Computed values

We ran r2SCAN+rVV10 on Rh incorporated on the Zn sublattice in cubic ZnTe (1 in 16) and found that its ΔE_sub is 2.00 eV. We ran LDA on Co incorporated on the Mn sublattice in MnGe2 (I4/mcm) (1 in 8) (remark: doubtful: the cells may differ in a second way, such as a distortion that only some of them made, so their differences needn't come from the stated change) and found that its D(E) averaged from about 0.4 eV below to about 0.4 eV above EF is 0.641 states/eV per atom and its spin polarisation in the vicinity of the Fermi level is -2.71 %. We ran PBEsol on KNa2P (Fm-3m) and found that its bulk elastic modulus is 25 GPa. When a neutral H vacancy defect (site 1 of 2) in CaP2O4H4 (C2/c) (66-atom cell) is calculated with HSE06+D3(BJ) (remark: doubtful), the computed largest eigenvalue gap in the neighborhood of the Fermi level is 2.963 eV. When the (100) surface of TiVN (P4/nmm) (7.5 Å film) is calculated with r²SCAN, the E_vac − EF is 3.43 eV. We ran PBEsol on the (010) surface of HgSn3SbAs (P21/m) (6.1 Å film) and found that its D(E) averaged from about 0.2 eV below to about 0.2 eV above EF is 0.343 states/eV per atom. When a (11-20) slab of Ti3VCN3 (R3m) (5.9 Å film) is calculated with r2SCAN+D3(BJ), the computed band gap is 0.00 eV. When the (001) surface of Pd2Cu2Sn (C2/m) (13.6 Å film) is calculated with r2SCAN+SOC, the E_vac − EF is 4.39 eV. We ran r²SCAN on a (10-10) slab of Cd3S2Te (P63mc) (11.1 Å film) and found that its IP is 5.36 eV. We ran SCAN+rVV10 on Eu incorporated on the Y sublattice (site 2 of 4) in Ba3Y4O9 (R3) (1 in 8) and found that its net magnetic moment of the simulation cell (spin only) is 6 μ_B and its largest local spin magnetic moment μ_spin is 6.040 μ_B. We ran r²SCAN on W incorporated on the Ta sublattice in TiSi3TaC5 (P3m1) (1 in 4) and found that its ΔE_sub is 0.88 eV. We ran HSE06 on the (11-20) surface of Ba2PdSe (R-3m) (4.6 Å film) and found that its computed smallest valence-to-conduction band gap at the same k-point is 1.488 eV. When ZrNb2VN4 (Imm2) is calculated with MACE-MPA-0 (machine-learned potential), the V/N is 10.7 Å^3/atom. When the (001) surface of Mg2LaY2 (Cmcm) (5.5 Å film) is calculated with vdW-DF-C09, the E_vac − EF is 2.71 eV. When a (11-20) slab of RbGdO2 (R-3m) (5.3 Å film) is calculated with HSE06, the magnetic moment per atom is 1.75 μ_B/atom. When F incorporated on the O sublattice (site 5 of 5) in Li4TeO5 (P-1) (1 in 20) is calculated with HSE06, the a is 5.131 Å, the b lattice parameter is 5.297 Å, the c-axis length is 7.727 Å, the ⟨dNN⟩ (dopant site, 6-fold coordination) is 2.140 Å and the relative change in volume per atom is 2.840 %. When a (010) slab of ordered Hg0.5Zn0.5S (Pna21) (11.9 Å film) is calculated with PBEsol, the IP is 5.84 eV. When Mo3PbO8 (Immm) is calculated with SevenNet-l3i5 (machine-learned potential), the θD from elastic constants is 404.4 K. We ran LDA on chalcopyrite AgInS2 and found that its E_form is -0.50 eV/atom. We ran r²SCAN on a (10-10) slab of Sc3RuGa2Al3 (P-62m) (5.7 Å film) and found that its mean NN distance is 2.592 Å, its film thickness (nucleus to nucleus) is 4.466 Å and its minimum atomic pair distance r_min is 2.519 Å. In experiments on TiV (alloy, Im-3m), the Debye temperature is 262 K (calorimetric, low-temperature specific heat). We ran MEAM (force field) on TiV (P4/nmm) and found that its elastic stiffness coefficient c44 is 106.1 GPa, its νH is 0.154, its vL (polycrystal) is 7.579 km/s, its transverse acoustic velocity vT in polycrystalline form is 4.845 km/s and its θD from elastic constants is 630.5 K. When a neutral In vacancy defect (site 1 of 2) in ordered In0.6Al0.4N (R-3m) (40-atom cell) is calculated with TM, the net magnetic moment of the simulation cell (spin only) is 2.991 μ_B and the largest local spin magnetic moment μ_spin is 0.312 μ_B. We ran rVV10 on a 2D slab of CuS2C2O6F6 (P-1) (1 layer) and found that its harmonic mean of the directional hole effective masses is 2.705 mₑ and its largest local spin magnetic moment μ_spin is 0.679 μ_B. We ran optB86b-vdW on As incorporated on the Se sublattice (3-fold site) in BaSiSe3 (C2/m) (4.17% As) and found that its net magnetic moment of the simulation cell (spin only) is 1.003 μ_B and its largest local spin magnetic moment μ_spin is 0.298 μ_B. When TaRhCu2Ni2 (Imm2) is calculated with optB88-vdW, the E_form is -0.19 eV/atom. We ran mBEEF on Y incorporated on the Ca sublattice in Ca2IrSn8 (P4/mmm) (1 in 8) and found that its D(E) averaged from about 0.4 eV below to about 0.4 eV above EF is 0.373 states/eV per atom. When RuCuZn2 (Fm-3m) is calculated with N12, the D(E) averaged from about 0.2 eV below to about 0.2 eV above EF is 0.305 states/eV per atom and the mean Fermi velocity ⟨vF⟩ is 6.180 10⁵ m/s. When a neutral Cu antisite on the Pd site in PdCu2 (I4/mmm) (27-atom cell, Pd-rich) is calculated with MACE-MPA-0 (machine-learned potential), the formation enthalpy is 0.54 eV. When Fe incorporated on the Ge sublattice in Cu2CdGeSe2Te2 (C2) (1 in 4) is calculated with PBE0, the computed largest eigenvalue gap in the neighborhood of the Fermi level is 0.725 eV, the computed energy gap between occupied and unoccupied states is 0.000 eV, the net magnetic moment of the simulation cell (spin only) is 3.999 μ_B and the largest local spin magnetic moment μ_spin is 3.702 μ_B. We ran r²SCAN on Cl incorporated on the O sublattice in a sheet of NiO2 (1 in 24) and found that its a is 2.789 Å, its out-of-plane distance between the outermost atoms is 2.651 Å, its ⟨dNN⟩ (dopant site, 3-fold coordination) is 2.310 Å and its per-atom area change ΔA/A0 is 1.150 %. When Zr incorporated on the Sc sublattice (4-fold site) in Sc5AgSe8 (I-4m2) (1 in 10) is calculated with r²SCAN, the ΔE_sub is 1.80 eV. We ran PET-OMat-S (machine-learned potential) on U3RuRh2Sn3 (P-6) and found that its V/N is 21.0 Å^3/atom.